Computed values

We ran revPBE on B1 Ni2 [I4/mcm] and found that its cell parameter a is 5.000 Å and its lattice parameter c is 4.292 Å. When it is measured, a = 4.989, c = 4.246 Å (CuAl2 type, X-ray powder diffraction).

When rock-salt BaO [Fm-3m] is calculated with LDA (remark: without LO-TO splitting), the highest phonon wavenumber at q = 0 (without LO–TO splitting) is 86 1/cm. In experiments on BaO (Fm-3m), the highest zone-centre phonon is 146 cm⁻¹ (infrared TO mode).

We ran revPBE+D3 on CsCl-type CsAu [Pm-3m] and found that its formation energy from the elements is -0.13 eV atom⁻¹.

We ran r2SCAN+D3 on Sc5 Sn3 [P6_3/mcm] and found that its net spin moment is 0.00 μB/atom.

When B33 ZrNi [Cmcm] is calculated with BLYP, the longitudinal sound velocity is 4.95 km/s, the transverse elastic wave velocity is 2.20 km/s and the Debye temperature (Θ_D) is 281 K. As measured, it has a Debye temperature of 270 K (CrB type).

We ran G₀W₀@r2SCAN on cubic Rb2TeBr6 (structure from r2SCAN with the rVV10 vdW correction) and found that its theoretical E_gap is 3.29 eV. Experimentally, it has an optical gap of 2.07 eV (powder, UV-visible absorption edge).

When Hf2InC MAX phase is calculated with LAK, the atomic volume is 18.2 A^3/atom.

We ran r2SCAN+D4 on vulcanite CuTe [Pmmn] and found that its longitudinal sound velocity is 2.63 km/s, its transverse elastic wave velocity is 1.49 km/s and its Debye temperature (Θ_D) is 168 K.

We ran PBE on periclase (MgO) and found that its cell parameter a is 4.254 Å. When MgO (Fm-3m) is measured, a = 4.2 Å (periclase, fully sintered).

We ran PBE0 on MgS [F-43m] (on the r2SCAN structure) and found that its theoretical direct gap E_g^dir is 5.21 eV.

When NaCaB5O6(OH)6·5H2O [P-1] is calculated with r2SCAN, the cell parameter a is 6.608 Å, the lattice constant b is 8.740 Å, the lattice parameter c is 12.751 Å, the unit cell angle ∠(b, c) is 105.26 °, the ∠(a, c) is 90.34 ° and the angle between the a and b axes is 108.94 °.

When Cr3Si [Pm-3n] is calculated with r2SCAN+rVV10 (remark: in its own antiferromagnetic order), the net spin moment is 0.00 μB/atom.

When cubic SiP2 is calculated with vdW-DF-cx, the atomic volume is 15.6 A^3/atom. Experiment gives SiP2 (Pa-3) a volume of 15.36 Å³/atom (diffraction).

We ran PBE+D3 on filled skutterudite PrFe4P12 and found that its atomic volume is 13.6 A^3/atom. In experiments on PrFe4P12 (Im-3), the volume is 14.03 Å³/atom (diffraction).

When Ba2 O15 P5 Rb1 [Pc] (structure from r2SCAN relaxation) is calculated with evGW0, the theoretical direct gap E_g^dir is 9.19 eV.

When livingstonite HgSb4S8 is calculated with revPBE (remark: it relaxed far from the starting structure), the formation energy from the elements is -0.18 eV atom⁻¹.